Computed values

When inverse perovskite lithium barium fluoride is calculated with r2SCAN, the electronic contribution to the dielectric constant is 2.52.
We ran r2SCAN on B2 Re5 Si1 W2 (P4/mbm) and found that its formation energy per atom is -0.20 eV atom⁻¹.
We ran r2SCAN on As4 Ba1 Cu4 Ra1 (P4mm) and found that its formation energy per atom is -0.55 eV atom⁻¹.
We ran HSE06 on CuHgSBr (Pmma) and found that its computed band-gap energy is 1.87 eV.
When L12 YIn3 is calculated with r2SCAN, the formation energy per atom is -0.53 eV atom⁻¹.
When antimony telluroiodide (C2/m) is calculated with r2SCAN+rVV10 with independent particles and r2SCAN+rVV10's gap, where absorption reaches 1 per μm (remark: by direct transitions alone, 0.46 eV above the indirect gap), the photon energy at which the absorption coefficient reaches 1 μm⁻¹ is 1.38 eV.
When Ga1 Ge1 Lu1 O5 (Pbam) is calculated with r2SCAN, the volume per atom is 10.7 Å3/atom.
When tetragonal PbTiO3 (P4mm) is calculated with r2SCAN, the computed E_g^dir is 3.15 eV.
When Cs1 Pd1 Se2 (C2/m) is calculated with r2SCAN+rVV10, the mass per unit volume is 5.37 g/cm3, the ΔE vs. competing phases is 18 meV/atom and the energy of cohesion is 3.50 eV atom⁻¹.
We ran r2SCAN+rVV10 on Na1 Rb1 Te2 Zn1 (Cmc2_1) and found that its min. optical phonon freq. (Γ point) is 29 cm^-1 and its max. Gamma-point phonon frequency (incl. LO/TO splitting) is 248 cm^-1.
When Mg3 Pd3 Sb2 Sn1 (I-4m2) is calculated with PBEsol, the volume per atom is 20.5 Å3/atom.
When Ge1 O3 Sn1 (R-3) is calculated with rev-vdW-DF2, the formation energy per atom is -1.64 eV atom⁻¹.
We ran r2SCAN on BaPtGeH (P3m1) and found that its net magnetization is 0.07 μB/atom.
When C3 Ca3 S1 (Aem2) is calculated with BEEF-vdW, the net magnetization is 0.00 μB/atom.
We ran r2SCAN+rVV10 on CaSn2As2 (R-3m) and found that its mass per unit volume is 5.47 g/cm3, its ΔE vs. competing phases is -50 meV/atom, its energy of cohesion is 3.68 eV atom⁻¹ and its total DOS at the Fermi energy is 0.06 per eV per atom.
We ran r2SCAN+rVV10 on Cs2 H2 S1 (P4mm) and found that its net magnetization is 0.00 μB/atom.
When PtI2 (C2/m) (temperature: 300, carriers: electrons, doping: 19) is calculated with r2SCAN, the electron DP constant is 1.2 eV and the high-frequency dielectric constant used as input to AMSET is 6.8.
When Ca1 Se2 Sn1 (R-3m) is calculated with r2SCAN+rVV10, the net magnetization is 0.00 μB/atom.
We ran a learned potential, at 300 K with vibrations, on a structure that the potential relaxed and DFT didn't on Zr5Hg3N (P63/mcm) and found that its mean atomic volume at room temperature from a machine-learned force field with lattice vibrations is 19.06 Å3/atom.
When Mg3Ga (I4/mmm) is calculated with r2SCAN, for the best-conducting or the mean polarisation, the energy of the first plasmon for the polarisation of highest conductivity or averaged over polarisations is 12.36 eV.
When HfOsBe2 (Fm-3m) is calculated with r2SCAN, the mass per unit volume is 12.79 g/cm3, the ΔE vs. competing phases is 336 meV/atom, the energy of cohesion is 5.77 eV atom⁻¹ and the total DOS at the Fermi energy is 0.56 per eV per atom.
We ran r2SCAN on lithium gallate (Pna2_1) and found that its ε_∞ (r2SCAN) is 3.11. In the lab, it shows an electronic permittivity of 3.027 (along a, ellipsometry).
We ran r2SCAN on Sc3Tc (P4/mmm) and found that its mass per unit volume is 4.55 g/cm3, its ΔE vs. competing phases is 85 meV/atom, its energy of cohesion is 4.68 eV atom⁻¹ and its total DOS at the Fermi energy is 1.26 per eV per atom.
When K1 Nb2 O6 Tl1 (R3m) is calculated with HSE06, the computed E_g^dir is 2.44 eV and the computed band gap including spin-orbit coupling is 2.26 eV.
We ran HSE06 on Sr3Ca2Au2O8 (Fmmm) and found that its computed band-gap energy is 3.00 eV.
We ran r2SCAN+rVV10, averaged at 300 K on LiSbS2 (P41212) and found that its average effective mass of holes is 0.16 m0.
When nitric acid monohydrate (R3) is calculated with BSE on r2SCAN, the N K-edge linear dichroism is 21.891 Mb and the energy of the first N K-edge peak below the conduction band minimum (BSE) is 7.1 eV.
When In3TaSe2 (P-6m2) is calculated with r2SCAN+rVV10, the transparency bandwidth above the lowest plasmon energy is 0.00 eV, the photon-energy span of the hyperbolic band is 0.14 eV, the chroma is 7, the CIE 1976 lightness (L*) is 85, the CIE a* is 1 and the b* is 7.
When IrSbTe (P213) is calculated with r2SCAN, of the electrons alone, at long wavelengths, the optical anisotropy Δn is 0.000 and the optical index n is 4.207.
When CuScO2 (R-3m) is calculated with HSE06 (remark: without LO-TO splitting), the highest phonon wavenumber at q = 0 (without LO–TO splitting) is 528 cm^-1.
We ran r2SCAN+rVV10 on Ce1 Li1 N1 O1 (P4/nmm) and found that its formation energy per atom is -2.02 eV atom⁻¹.
We ran G₀W₀@r2SCAN (with r2SCAN's spin-orbit coupling added) on anti-Ruddlesden-Popper Ba4Sb2O (I4/mmm) and found that its computed E_g^dir (G0W0+SOC) is 1.33 eV and its computed energy difference between the lowest direct and fundamental quasiparticle gaps (G₀W₀ including spin–orbit coupling) is 0.00 eV.